Simulation summary

CsCl-type TmCd by optB86b-vdW -> formation energy -0.3 eV per atom
SrZrO3 [Pnma], on the r2SCAN structure by TASK -> calculated band gap 5.0 eV
Cs2ZnGe3S8 [No. 14] by HSE06 (remark: it relaxed far from the starting structure) -> calculated band gap 3.4 eV; vs observed: Cs2ZnGe3S8 (phase not stated): band gap = 3.32 eV
CePt2 [No. 227] by SCAN -> lattice constant a 7.678 Å; vs observed: a = 7.723 Å (C15 Cu2Mg type)
CeTe3 [Cmcm] by SCAN -> spin moment of Ce 0.91 μB
pyrite-type SiP2 by GGA-PBE -> lattice constant a 5.745 Å; vs observed: a = 5.704 Å (cubic pyrite-type, powder X-ray diffraction)
Mn15Si26 [No. 122] by B3LYP -> calculated least direct gap 0.56 eV; vs observed: band gap = 0.7 eV (single crystal, thermal gap, extrapolated to 0 K, corrected for MnSi precipitates, resistivity vs temperature)
NaV2O5 [No. 59] by r2SCANh -> volume 12 Å³ per atom; vs observed: volume = 12.12 Å³/atom (diffraction)
Fe2VSn [No. 225] by r2SCAN+D3 -> volume 14 Å³ per atom; vs observed: volume = 13.23 Å³/atom (diffraction)
spinel Co3O4 by PET-OMat, harmonic, on a structure that the potential relaxed and DFT didn't (remark: without LO-TO splitting) -> highest zone-center phonon 684 cm⁻¹; vs observed: highest zone-centre phonon = 697 cm⁻¹ (spinel, powder, Raman)
Cs2Hg3S4 [No. 72] by GGA-PBE -> lattice constant a 6.460 Å, lattice constant b 11.947 Å, lattice constant c 14.651 Å; vs observed: a = 6.278, b = 11.601, c = 14.431 Å (293 K, diffraction, on the paper's own axes)
Ba6SbB3S12 [No. 14] by HSE06 -> lattice constant a 13.009 Å, lattice constant b 21.180 Å, lattice constant c 8.523 Å, cell angle β 102.16 degrees
perovskite YFeO3 by r2SCANh -> calculated band gap 3.1 eV; vs observed: band gap = 2.6 eV (n-type)
α-MnAs [P63/mmc] by GGA-PBE -> lattice constant a 3.667 Å, lattice constant c 5.502 Å; vs observed: a = 3.72 Å (hP4)
C1b MnPtSn by vdW-DF-cx -> volume 19 Å³ per atom; vs observed: volume = 20.47 Å³/atom (diffraction)
enargite-type Cu3PS4, r²SCAN-relaxed geometry by HISS -> calculated band gap 2.7 eV